- PbAlO(BO3) [Pnma]: SCAN B0 92 GPa
- B2 LuIr: vdW-DF-cx E_form -0.91 eV per atom [experiment: formation enthalpy = -171 kJ/mol (298 K, high temperature calorimetry)]
- KBO2 [R-3c]: rVV10 E_form -2.44 eV per atom [experiment: formation enthalpy = -981.6 kJ/mol (298.15 K)]
- CrB-type NiB: AM05 E_form -0.32 eV per atom [experiment: formation enthalpy = -46.4 kJ/mol (orthorhombic, 298 K)]
- bixbyite-type Tm2S3: revPBE lattice parameter a 12.643 Å [experiment: a = 12.449 Å (θ, Mn2O3 type)]
- Ba2HgS5 [Pnma]: HSE computed direct band gap 2.74 eV
- LaFe4Sb12 [Im-3]: BEEF-vdW lattice parameter a 9.252 Å [experiment: a = 9.139 Å (filled skutterudite)]
- Tl2Hg3Se4 [C2/c], geometry: r2SCAN-rVV10: r²SCANh computed direct band gap 1.96 eV [experiment: optical gap = 1.57 eV (at an unstated temperature)]